zirconium monosulfide (P4/nmm)
functional: GGA-PBEsol
bulk resistivity at room temperature: 39.6 μΩ·cm

dicopper oxide (Pn$\bar{3}$m), (001) in-plane biaxial strain of -1.5%
functional: rev-vdW-DF2
volume: 13.2 Å³ per atom
expt.: unstrained Cu2O (Pn-3m): volume = 12.97 Å³/atom (diffraction)

tiemannite (mercury(II) selenide)
functional: DFT-LDA
volume: 28.2 Å³ per atom
expt.: volume = 27.98 Å³/atom (diffraction)

Si$_3$Sn (P$\bar{4}$m2), ε_[100] = -1.6%, uniaxial
functional: PET-OMat-S (machine-learned potential)
E$_{strained}$ − E$_{unstrained}$: 2.126 meV/atom
longitudinal stress in uniaxial tension (+) or compression (−): -1.794 GPa